DFT results

When ZnMg2As2 [Ibam, #72] (+3% uniaxial deformation along [001]) is calculated with PET-OMAD-S (machine-learned potential), the average volume per atom is 19.6 Å³ per atom. When PdIrSi [P4/nmm, #129] is calculated with SevenNet-l3i5 (machine-learned potential), the average volume per atom is 14.5 Å³ per atom. When AlGaAs2 [Cm, #8] is calculated with GGA-PBEsol, the average volume per atom is 22.8 Å³ per atom. We ran GGA-PBEsol on Ni6FeGe [P4/mmm, #123] (+0.8% uniaxial deformation along [001]) and found that its average volume per atom is 10.8 Å³ per atom. We ran GGA-PBEsol on InAl2C [P63/mmc] (at 2 GPa) and found that its average volume per atom is 14.4 Å³ per atom. We ran GGA-PBEsol on Ga6AlN6Sb [R3m] and found that its average volume per atom is 13.2 Å³ per atom. We ran PET-OMat-S (machine-learned potential) on AlInP2 [P3m1, #156] and found that its average volume per atom is 23.5 Å³ per atom. When Ni3Pt4CoSi4 [Pm, #6] ((001) plane strained biaxially by +3%) is calculated with GGA-PBEsol, the average volume per atom is 12.9 Å³ per atom. We ran r²SCAN on FeZn3S4 [I-42m, #121] and found that its average volume per atom is 19.6 Å³ per atom. When MgRu2CoC [P4/mmm] is calculated with rev-vdW-DF2, the average volume per atom is 12.3 Å³ per atom. We ran r²SCAN+D3(BJ)-ATM on C6H6O4 [P21] (at 2 GPa) and found that its average volume per atom is 8.3 Å³ per atom. Experimentally, C6H6O4 (P21) at ambient pressure has a volume of 9.73 Å³/atom (173 K, diffraction). We ran r²SCAN+rVV10 on WMo3O12 [Cm, #8] ((001) plane strained biaxially by +3%) and found that its average volume per atom is 12.5 Å³ per atom. We ran HSE on TaLuSe4 [P2/c, #13] (pressurized to 1 GPa) and found that its average volume per atom is 24.1 Å³ per atom. We ran HISS on Zn2Au2LaLi [C2/m, #12] and found that its average volume per atom is 20.1 Å³ per atom. When Al6In4TiHf [I-42m, #121] is calculated with r²SCAN+D3(BJ)-ATM, the average volume per atom is 19.5 Å³ per atom. When Ba2OHI [P1, #1] is calculated with MACE-MPA-0 (machine-learned potential), the average volume per atom is 30.6 Å³ per atom.